First-principles data

Co3Ni2Si10 [I4/mmm]; SCAN; theoretical bandgap: 0.0 eV
spinel ZnCr2S4 [Fd-3m]; r2SCAN; largest atomic spin magnetic moment: 2.769 μ_B
ZrN [P6<sub>3</sub>/mmc], initial space group P-3m1; LAK; formation energy: -1.8 eV atom⁻¹; vs measured: ZrN (Fm-3m): formation enthalpy -87 kcal/mol (298 K)
Hf3Zr2S10, sheet, +0.5% uniaxial strain along a shortest lattice vector; PET-OMat-S (machine-learned potential); strain energy E<sub>s</sub>: 0.220 meV per atom; 2D uniaxial stress σ (positive in tension): 0.355 N/m
NaCrSe2 [R-3m]; revPBE; largest atomic spin magnetic moment: 3.059 μ_B; vs measured: ordered moment 2.36 μB (for Cr, powder neutron diffraction)
Sc<sub>2</sub>InAlO<sub>6</sub> [R3], at a pressure of 2 GPa; r2SCAN (remark: without LO-TO splitting); maximum zone-center phonon frequency (no LO-TO splitting): 671 cm^-1
Nb<sub>8</sub>CN<sub>7</sub> [C2/m], uniaxial strain ∥ [100]: +1%; LDA (VWN); N(E) within ~0.4 eV of E<sub>F</sub>: 0.283 states/eV per atom
ordered CdS<sub>0.5</sub>Te<sub>0.5</sub> [R3m], in the unit cell of Hg<sub>2</sub>STe; PBE; theoretical bandgap: 0.0 eV
Mg2CdZnO4 [C2/m], +2% biaxial strain in the (100) plane, other dimensions held; PBEsol; mean NN distance: 2.172 Å; minimum first-shell coordination distance d<sub>min</sub> of Mg: 2.194 Å; largest Mg–ligand distance in the first coordination shell: 2.242 Å
GaN, under biaxial strain of +3.6% in the (0001) plane, other dimensions fixed; Stillinger-Weber (force field) (remark: without LO-TO splitting); maximum zone-center phonon frequency (no LO-TO splitting): 813 cm^-1; vs measured: unstrained GaN (P63mc): highest zone-centre phonon 692 cm⁻¹ (300 K, inelastic x-ray scattering)
Sr<sub>2</sub>Hf<sub>7</sub>O<sub>16</sub> [R-3], biaxial ε<sub>∥</sub> = -0.75%, (0001) plane; MACE-MPA-0 (machine-learned potential); volume per atom: 13 A^3/atom
NiAl [R-3m], initial space group C2/m; MEAM (force field); volume per atom: 13 A^3/atom; vs measured: NiAl (Pm-3m): volume 11.96 Å³/atom (diffraction)
NbGeO<sub>4</sub> [Cmmm]; PBE; volume per atom: 11 A^3/atom
MnPtNi<sub>6</sub> [P4/mmm]; MACE-MPA-0 (machine-learned potential); Voigt–Reuss–Hill shear modulus: 92.11 GPa; Hill Young's modulus E<sub>H</sub>: 238.9 GPa; elastic stiffness constant C<sub>11</sub>: 279.1 GPa; elastic stiffness constant C<sub>12</sub>: 159.8 GPa; elastic stiffness constant C<sub>13</sub>: 155.7 GPa; elastic stiffness constant C<sub>33</sub>: 264.2 GPa
rutile TiO<sub>2</sub>; PBE (remark: doubtful); m<sub>e</sub>*: 0.87 m_0; vs measured: TiO2 (anatase, I41/amd): electron mass 1 m_e (single crystal)
B<sub>2</sub>NP [Imm2]; r2SCAN (remark: doubtful: it includes the strain energy of another functional's geometry); formation energy: -0.1 eV atom⁻¹
W<sub>3</sub>MoSe<sub>4</sub>Te<sub>4</sub> [Pm], uniaxial strain ∥ [100]: -2.4%; rev-vdW-DF2; unit cell dimension a: 5.760 Å; unit-cell edge length b: 3.436 Å; unit cell dimension c: 13.88 Å; volumetric mass density: 8.917 g/cc; mean NN distance: 2.593 Å; minimum first-shell coordination distance d<sub>min</sub> of Se: 2.524 Å
Zr2HfSnTe8, two-dimensional structure; PBEsol; E<sub>vac</sub> − E<sub>F</sub>: 5.1 eV
SnSb [Pmna], biaxial ε<sub>∥</sub> = -3%, (001) plane; PBEsol; direction-averaged in-plane stress σ<sub>ip</sub> (positive for tension): -2.752 GPa
Cd<sub>2</sub>ZnSeTe<sub>2</sub> [P3m1], biaxial ε<sub>∥</sub> = +0.75%, (0001) plane; PET-OMAD-S (machine-learned potential); minimum optical phonon frequency ω<sub>min</sub> at the Γ point (imaginary modes negative): 29.81 cm^-1
L11 NiCu, uniaxial strain ∥ [1-100]: -1.6%; EAM (force field); volume per atom: 11 A^3/atom
In<sub>2</sub>GaP<sub>3</sub> [Cm]; PBE; minimum optical phonon frequency ω<sub>min</sub> at the Γ point (imaginary modes negative): 53.15 cm^-1
TiVCrN<sub>3</sub> [P3m1]; PBE; formation energy: -1.1 eV atom⁻¹
TiOsAs [P31m]; MACE-MPA-0 (machine-learned potential); K<sub>0</sub>: 208 GPa